Simulation summary

yavapaiite (KFe(SO$_{4}$)$_{2}$) was studied in DFT (r2SCAN), where its mean atomic volume equals 13.8 Å³ per atom. In the lab, it shows a volume of 13.72 Å³/atom (diffraction). cubic Ta$_{4}$Rh$_{3}$B$_{3}$ in Pm$\bar{3}$m, No. 221 was studied in DFT (r2SCAN), where its calculated VBM–CBM gap equals 0.00 eV. Within DFT (r2SCAN), cubic CsPaO$_{3}$ in Fd$\bar{3}$m, No. 227 is found to have a net magnetic moment μ of 0.00 μ_B/atom. orthorhombic YIrSi in Pnma, No. 62 was studied in DFT (PBE), where its enthalpy of formation equals -1.06 eV atom⁻¹.